First-principles data

We ran GW (G0W0 from PBE) on fluorite HfO₂ and found that its theoretical band gap is 5.26 eV. In the lab, HfO2 (monoclinic, P21/c) shows a band gap of 5.7 eV.
We ran PBE+U on MgMn₃Ge₂O₈ (C2/m, No. 12) and found that its net magnetic moment is 0.00 μB/atom.
When LaSc₂S₄I (P4/mmm, No. 123) (-1% uniaxial strain parallel to [100]) is calculated with PBE, the theoretical smallest direct gap is 0.754 eV.
We ran SevenNet-0 (machine-learned potential) on Hf2SnSiO8 (Pmmm) and found that its formation energy is -2.72 eV/atom.
We ran SevenNet-l3i5 (machine-learned potential) on ZrO₂ (P4₂/nmc, No. 137) (remark: without LO-TO splitting) and found that its highest zone-center phonon frequency is 637 cm-1. Experiment gives it a highest zone-centre phonon of 648 cm⁻¹ (tetragonal, powder, Raman spectroscopy).
We ran AM05 on ScGaB₂N₄ (Amm2, No. 38) (under uniaxial strain of +1% in the [010] direction, other dimensions fixed) and found that its energy relative to the unstrained cell is 1.016 meV/atom and its uniaxial stress, positive in tension is 3.949 GPa.
When Zr₂N₂S (Immm, No. 71) is calculated with PBEsol, the density is 4.817 g/cm³, the mean distance to the nearest neighbour is 2.236 Å, the lattice constant a is 3.530 Å, the lattice constant b is 4.125 Å, the lattice constant c is 11.48 Å and the mean distance from the Zr site to its 4 nearest neighbours is 2.136 Å.
When InGaN2 (R3m) is calculated with GW (G0W0 from PBE), the theoretical band gap is 0.81 eV. In experiments on In0.5Ga0.5N (alloy, wurtzite, P63mc), the band gap is 1.75 eV (film, 295 K, optical absorption).
When RhCo₃ (Cmmm, No. 65) is calculated with MACE-MPA-0 (machine-learned potential), the bulk modulus is 206 GPa.
When epsilon-FeSi (P213) (at 4 GPa) is calculated with MACE-MPA-0 (machine-learned potential), the lowest optical phonon at the zone centre (negative if imaginary) is 187.2 cm⁻¹.
When α-NiS (P6₃/mmc, No. 194) is calculated with RPBE, the volume is 13.6 Å³/atom. As measured, it has a volume of 13.60 Å³/atom (diffraction).
We ran rigid-ion Morse (force field) on Ba2CaTi3O9 (P4/mmm) and found that its bulk modulus is 166 GPa.
When InAlPSb (Pmm2, No. 25) is calculated with PET-MAD-S 1.6 (machine-learned potential), the shear modulus (Hill average) is 27.91 GPa, the Young's modulus (Hill average) is 72.11 GPa, the Poisson's ratio (Hill average) is 0.292, the Vickers hardness (empirical estimate) is 4.214 GPa, the longitudinal speed of sound in a polycrystal is 4.598 km/s and the transverse speed of sound in a polycrystal is 2.493 km/s.
When a sheet of Sc₄SSe₃Te₂ is calculated with PBE, the mean distance to the nearest neighbour is 2.695 Å, the height between the outermost atoms is 6.671 Å, the lattice constant a is 3.916 Å, the lattice constant b is 6.778 Å and the mean distance from the Sc site to its 6 nearest neighbours is 2.772 Å.
When Sr₂ZrNbO₆ (P4/mmm, No. 123) is calculated with PBE, the volume is 14.0 Å³/atom.
We ran r2SCAN+rVV10 on InGaAl₈P₁₀ (Cm, No. 8) (remark: doubtful: it includes the strain energy of another functional's geometry) and found that its formation energy is -0.66 eV/atom.
We ran PBEsol on BaSrZr₂O₆ (Fm3̄m, No. 225) and found that its Poisson's ratio (Hill average) is 0.254, its longitudinal speed of sound in a polycrystal is 7.086 km/s, its transverse speed of sound in a polycrystal is 4.069 km/s and its elastic Debye temperature is 553.6 K.
We ran PET-OMat-S (machine-learned potential) on NbMoCo₂ (Cmmm, No. 65) and found that its formation energy is 0.00 eV/atom.
When CdHgSe2 (P-4m2) (at 3 GPa) is calculated with LDA, the change in volume is -4.509 %.
When KNiPS4 (P42/mnm) (+3% biaxial strain in the (001) plane) is calculated with PBEsol, the energy relative to the unstrained cell is 8.108 meV/atom and the mean in-plane stress, positive in tension is 1.717 GPa.
We ran PBE on Cu5FeSe6 (P3m1) (+3% biaxial strain in the (0001) plane) and found that its density of states within about 0.4 eV of the Fermi level is 0.608 states/eV per atom, its spin polarisation near the Fermi level is -32.40 % and its largest spin moment on one atom is 2.540 μB.
When Cd2SeTe (P3m1) (-0.5% biaxial strain in the (11-20) plane) is calculated with PET-MAD-S 1.6 (machine-learned potential) (remark: without LO-TO splitting), the highest zone-center phonon frequency is 171 cm-1.
When TiSnS2Se2 (P2/m) (on the lattice of TiPtS2Se2) is calculated with PBE+D3(BJ), the density of states within about 0.2 eV of the Fermi level is 0.206 states/eV per atom.
When Ge₉Si (I4̄m2, No. 119) (shear strain of +1.12% between the [001] and [110] directions) is calculated with LDA, the theoretical band gap is 0.16 eV.
When NaLaS₂ (R3̄m, No. 166) is calculated with PBEsol, the hole mass (harmonic mean over directions) is 1.457 m_e.
When Ruddlesden-Popper Sr2SnO4 (I4/mmm) (+2% biaxial strain in the (001) plane) is calculated with PBE, the theoretical smallest direct gap is 3.077 eV. As measured, unstrained Sr2SnO4 (Cmce) has an optical gap of 4.6 eV (roughly, at an unstated temperature, by optical absorption).
We ran PBE on SrBeTiPb₂ (P4/nmm, No. 129) (+1.5% biaxial strain parallel to (001), zero out-of-plane strain) (remark: doubtful) and found that its shortest distance from Pb to its first shell of neighbours is 2.607 Å and its longest distance from Pb to its first shell of neighbours is 2.758 Å.
We ran PBE on Te₂SO₉ (Cmmm, No. 65) (under 16 GPa pressure) and found that its longest distance from Te to its first shell of neighbours is 1.906 Å and its change in volume is -11.12 %.
We ran PBE+D3(BJ) on α-Bi₂Pd (P1̄ before relaxation) and found that its density of states within about 0.2 eV of the Fermi level is 0.377 states/eV per atom and its energy relative to the C2/m structure is 0.01 meV/atom.
When SnSSe (P6₃mc, No. 186) (biaxially strained by -0.75% in the (0001) plane) is calculated with PBE0@PBE, the theoretical band gap is 1.94 eV. In experiments on SnSSe (alloy, P-3m1), the band gap is 1.59 eV (nanostructure, diffuse reflectance).
When Pb₅Sb (R32, No. 155) is calculated with PBE, the volume is 31.0 Å³/atom.
We ran AM05 on TiCoPt₃Si₁₀ (R3m, No. 160) (remark: doubtful: it includes the strain energy of another functional's geometry) and found that its formation energy is -0.47 eV/atom.